{"formula": "monoclinic ordered Cd0.75Zn0.25Se", "sg": "Cm", "case": "+2% isotropic strain within the (010) plane", "xc": "Stillinger-Weber (force field)", "volume [Å³/atom]": 27.1}
{"formula": "Au", "xc": "DFT-PBE", "volume [Å³/atom]": 18.2, "observed": "volume = 16.96 Å³/atom (diffraction)"}
{"formula": "orthorhombic CaCl2", "sg": "Pnnm", "xc": "DFT (LDA)", "hole mass (harmonic mean over directions) [m_e]": 1.043}
{"formula": "hexagonal LiY6Ag intermetallic", "sg": "P-6m2", "xc": "RPBE", "density of states within about 0.2 eV of the Fermi level [states/eV per atom]": 1.619}